wurtzite ZnS, -2.4% (11-20) biaxial strain; PBE; frequency of the lowest Γ-point optical mode (negative values denote imaginary frequencies): 63.47 cm⁻¹; average high-frequency dielectric constant: 5.848; n∞ (orientational average): 2.418 [expt.: unstrained ZnS (phase not stated): electronic permittivity 5, refractive index 2.356 (298 K)]
rhombohedral Ca2HgB2O6 (space group R-3m); HSE06@PBE; calculated lowest direct band-gap energy E_dir: 2.974 eV
B2 CoSi; HSEsol; net magnetization: 0.48 μ_B/atom
tetragonal CrTaC2 (space group P4/mmm); PBEsol; density ρ: 10.68 g cm⁻³; average nearest-neighbour interatomic distance: 2.145 Å; a-axis lattice constant: 3.052 Å; c-axis length: 4.291 Å; average nearest-neighbor distance at the 6-coordinate Cr site: 2.154 Å
alpha-cristobalite GeO2 (space group P41212); SCAN; orientationally averaged effective hole mass (harmonic average): 2.598 m0
Nb2C (space group Pnma); TPSS; DOS near EF (about ±0.4 eV): 0.426 states/eV per atom
tetragonal ZnGaAlSe4 (space group I-4); PET-OMat-S+D3(BJ) (machine-learned potential); incompressibility: 43 GPa
trigonal YScInN3 (space group P3m1), +3% (0001) biaxial strain; r²SCAN; calculated lowest direct band-gap energy E_dir: 2.367 eV
alpha-Si3N4, -2.25% (0001) biaxial strain, out-of-plane dimension fixed; LDA; electron effective mass: 0.66 m0 [expt.: Si3N4 (amorphous): electron mass 0.5 m_e (film, approximate value)]
layered perovskite K2MnF4; HSE06; calculated E_gap: 4.83 eV
Zr2Ti4NbN7 (space group R-3m), at 6 GPa; rSCAN; DOS near EF (about ±0.4 eV): 0.383 states/eV per atom
W3MoS4Se4 (space group Cm), +4.5% shear strain between [001] and [010]; PBEsol; calculated lowest direct band-gap energy E_dir: 1.261 eV
Al2SbAs (space group F-43m); PBEsol; formation energy: -0.23 eV/atom
Ga8Se5S3 (space group P3m1), -3% biaxial strain in the (0001) plane; PBE+D3(BJ); out-of-plane strain ε⊥ for the (0001) orientation: 1.750 %
In3Ga2As5 (space group Cm); PBE; shortest bond length from As to its first coordination sphere: 2.488 Å; longest center-to-vertex distance in the As coordination polyhedron: 2.687 Å
CsGeI2Br (space group Pmmm), +1% uniaxial strain along [100]; PBEsol; electron effective mass: 0.19 m0
K2ClBr (space group R-3m), -0.5% biaxial strain in the (0001) plane; r²SCAN; a-axis lattice constant: 4.534 Å; c-axis length: 22.48 Å; density ρ: 2.409 g cm⁻³; average nearest-neighbour interatomic distance: 3.194 Å; shortest bond length from K to its first coordination sphere: 3.167 Å; longest center-to-vertex distance in the K coordination polyhedron: 3.272 Å
ZnAl2Se4, nanosheet, constrained to the ZnAl2S4 lattice; SCAN; valence band maximum below the vacuum level: 4.43 eV
tetragonal La2CoO4 (space group I4/mmm), -2% [100] uniaxial strain; PET-OMat-S (machine-learned potential); energy relative to the unstrained structure: 2.691 meV atom⁻¹; uniaxial stress σ (positive in tension): -3.135 GPa
tetragonal ordered Mg0.5Cd0.5Te (space group P-4m2); PBE+D3(BJ); calculated lowest direct band-gap energy E_dir: 1.518 eV
monoclinic CoCu (space group C2/m), +3.38% [001]/[010] shear strain; PBE; net magnetization: 0.79 μ_B/atom
orthorhombic ordered InTe0.75S0.25 (space group Cmmm); PBE; mean atomic volume: 32.2 Å³ per atom
NiIn2 (space group P-3m1); r²SCAN+rVV10; calculated E_gap: 0.00 eV
MoSi2-type Au2Al (space group I4/mmm); PBE+D3(BJ)-ATM; mean atomic volume: 16.3 Å³ per atom
trigonal ordered Si0.5Ge0.5 (space group P3m1), +1% (10-10) biaxial strain; PBEsol; energy relative to the unstrained structure: 2.364 meV atom⁻¹; average in-plane stress (tensile positive): 1.747 GPa
tetragonal Rb2CsScF6 (space group I4/m); LDA; formation energy: -3.65 eV/atom
hexagonal AlBN2 (space group P-6m2), under 4 GPa; GW (G₀W₀@LDA); calculated E_gap: 3.42 eV
HfMoNbN3 (space group Imm2); PET-OMat-S (machine-learned potential) (remark: without LO-TO splitting); highest optical phonon frequency at Γ: 620 cm⁻¹
MgAg (space group Cmcm); PET-MAD-S 1.6 (machine-learned potential); mean atomic volume: 18.8 Å³ per atom [expt.: MgAg (Pm-3m): volume 17.64 Å³/atom (diffraction)]
Sn4S3Se, sheet, +2.25% biaxial strain in its plane; PBE (remark: doubtful); electron affinity χ: 3.33 eV
kesterite Cu2ZnSnSe4 (space group I-4), -0.75% biaxial strain in the (001) plane; PBEsol; energy relative to the unstrained structure: 0.627 meV atom⁻¹
orthorhombic Pt7Si4 (space group Imm2), under 8 GPa; PBEsol; longest center-to-vertex distance in the Si coordination polyhedron: 3.035 Å; volume change: -3.222 %